ZrSn4S10 (No. 164), +1.6% isotropic strain within the (0001) plane by PBE+D3(BJ) → lattice constant a 3.719 Å, lattice constant c 28.53 Å, density 4.308 g/cm³, mean distance to the nearest neighbour 2.592 Å, shortest distance from Zr to its first shell of neighbours 2.575 Å, longest distance from Zr to its first shell of neighbours 2.575 Å
FeCoNi (No. 156), under uniaxial strain of +2% in the [0001] direction, other dimensions fixed by LDA → density of states within about 0.2 eV of the Fermi level 1.394 states/eV per atom, mean Fermi velocity 2.380 10⁵ m/s, spin polarisation near the Fermi level -43.01 %, largest spin moment on one atom 2.137 μB
TiSi2O6 (C2), +2% biaxial strain in the (100) plane by GGA-PBE (remark: doubtful) → mean electron effective mass 4.70 electron masses
GaSc2N3 (I4/mmm) by r²SCAN → bulk modulus 211 GPa
MoSeTe (No. 44), ordered Imm2 structure with 65% unlike-atom pairs by BLYP → hole mass (harmonic mean over directions) 1.360 m_e
L10 PdFe (P4/mmm) by RPBE → density of states within about 0.2 eV of the Fermi level 0.747 states/eV per atom, mean Fermi velocity 4.484 10⁵ m/s, spin polarisation near the Fermi level -63.69 %, largest spin moment on one atom 3.049 μB [expt.: ordered moment = 3.01 μB (for Fe, extrapolated from room temperature to 0 K, by neutron diffraction)]
ZrNbF6 (No. 225) by PET-OMat-S (machine-learned potential) → volume 19 Å³ per atom
indium zinc sulfide (No. 39) by PET-OMat-S (machine-learned potential) → shear modulus (Hill average) 18.68 GPa, Young's modulus (Hill average) 47.09 GPa, highest zone-centre vibration of the computed cell 322.2 cm⁻¹, energy relative to the I-4 order 10.63 meV/atom, Poisson's ratio (Hill average) 0.260, longitudinal speed of sound in a polycrystal 3.786 km/s
Ga3AlO6 (No. 146), +3% isotropic strain within the (0001) plane by GGA-PBE → hole mass (harmonic mean over directions) 1.706 m_e, energy relative to the unstrained cell 23.13 meV/atom, mean in-plane stress, positive in tension 12.47 GPa
AgTlSe2 (No. 119) by r2SCAN+D4 → volume 25 Å³ per atom [expt.: AgTlSe2 (P-31m): volume = 28.01 Å³/atom (diffraction)]
PbSb2Te4 (R-3m), +3% biaxial strain in the (0001) plane by r2SCAN+rVV10 → energy relative to the unstrained cell 12.20 meV/atom, mean in-plane stress, positive in tension 1.902 GPa
potassium hexafluoroantimonate(V) (No. 132) by GGA-PBE → volume 18 Å³ per atom
MgZn2In2O6 (No. 160), +2.4% isotropic strain within the (0001) plane by MACE-MPA-0+D3(BJ) (machine-learned potential) → volume 13 Å³ per atom
VSiC2 (No. 156) by r²SCAN → lowest optical phonon at the zone centre (negative if imaginary) 115.2 cm⁻¹
TaNbN2 (No. 44) by PET-MAD-S 1.6 (machine-learned potential) → energy relative to the P-6m2 order with 25% unlike pairs -2.931 meV/atom
LaYSc2O6 (No. 164) by MACE-MPA-0+D3(BJ) (machine-learned potential) (remark: without LO-TO splitting) → highest zone-center phonon frequency 692 cm⁻¹
SnGe2Si5 (P3m1), at 2 GPa by LDA → density of states within about 0.2 eV of the Fermi level 0.123 states/eV per atom
InGaS2 (No. 187) by PBE+D3(BJ) (remark: without LO-TO splitting) → highest zone-center phonon frequency 333 cm⁻¹
Sc2InAl2N5 (No. 139), [001] axis strained uniaxially by -2% by GGA-PBEsol → lattice constant a 3.132 Å, lattice constant c 21.24 Å, density 5.241 g/cm³, mean distance to the nearest neighbour 2.014 Å, shortest distance from Al to its first shell of neighbours 1.897 Å, longest distance from Al to its first shell of neighbours 2.215 Å
SnBiInTe4, sheet by GGA-PBE → mean distance to the nearest neighbour 3.069 Å, height between the outermost atoms 10.99 Å, lattice constant a 4.412 Å, mean distance from the In site to its 6 nearest neighbours 3.080 Å
SnGeSeTe (No. 160) by rev-vdW-DF2 → lattice constant a 4.230 Å, lattice constant c 21.41 Å, density 5.974 g/cm³, mean distance to the nearest neighbour 2.874 Å
CoPtNi2Si4 (No. 11), -1.6% isotropic strain within the (001) plane by SevenNet-0 (machine-learned potential) → energy relative to the unstrained cell 3.848 meV/atom, mean in-plane stress, positive in tension -2.994 GPa
Ca2Hg3Ge (R-3m), +2% uniaxial strain along [11-20] by GGA-PBE → volume 25 Å³ per atom
Co3NiCu (No. 160) by SevenNet-0 (machine-learned potential) → volume 11 Å³ per atom
Sr2HfMnO6 (No. 123) by SevenNet-l3i5 (machine-learned potential) (remark: not the ground state) → volume 13 Å³ per atom
SnGeSi2O8 (No. 143) by MACE-MPA-0 (machine-learned potential) → volume 18 Å³ per atom
MnFeNi2 (No. 47), -1% isotropic strain within the (100) plane by GGA-PBE → volume 12 Å³ per atom
Mn2BiVO6 (No. 63) by PBE+U → theoretical gap between filled and empty bands at the mesh's k-points, which can be wider than the band gap (0 if under 0.1 eV) 2.06 eV
HgRuAs2 (No. 160) by GGA-PBEsol → density of states within about 0.2 eV of the Fermi level 0.814 states/eV per atom, mean Fermi velocity 3.702 10⁵ m/s
wurtzite silicon carbide by LAK → volume 10 Å³ per atom [expt.: volume = 10.34 Å³/atom (diffraction)]
LaNiSnH2 (No. 194), [0001] axis strained uniaxially by -3% by PET-OMat-S (machine-learned potential) → energy relative to the unstrained cell 3.804 meV/atom, uniaxial stress, positive in tension -2.569 GPa
pyrite palladium diselenide, [110] axis strained uniaxially by -2.4% by GGA-PBE → density of states within about 0.4 eV of the Fermi level 0.577 states/eV per atom